PET-OMat-S (machine-learned potential) gives monoclinic CoPdTe4 (No. 10) a shear modulus (Hill average) of 18.10 GPa and a Young's modulus (Hill average) of 47.86 GPa.

r2SCAN gives SiGe (C2/c) (at 0.5 GPa) a longest distance from Si to its first shell of neighbours of 2.397 Å and a change in volume of -0.582 %.

PBEsol predicts that GeSiN2O (Cc) (+1% biaxial strain in the (001) plane) has a lattice constant a of 9.237 Å, a lattice constant b of 5.705 Å, a lattice constant c of 4.980 Å, a density of 3.663 g/cm³, a mean distance to the nearest neighbour of 1.702 Å and a shortest distance from O to its first shell of neighbours of 1.633 Å.

PBEsol gives monoclinic Ga4N3F3 (No. 5) (at the lattice parameters of Al4N3F3) a mean distance to the nearest neighbour of 1.891 Å and a mean distance from the Ga site to its first shell of neighbours of 1.972 Å.

revPBE predicts that monoclinic Ta4Co7Ni (No. 12) has a net magnetic moment of 0.2 μB per atom.

PBE gives trigonal ordered Ga0.5Al0.5As0.5Sb0.5 (No. 156) a volume of 27 Å³ per atom.

PW91 gives cubic perovskite CaMoO3 (Pm-3m) (at 12 GPa) a volume of 12 Å³ per atom. Experiment gives CaMoO3 (Pnma) at ambient pressure a volume of 11.84 Å³/atom (diffraction).

LAK predicts that trigonal AlBN2 (No. 156) (-2.4% (0001) biaxial strain) has a volume of 8 Å³ per atom.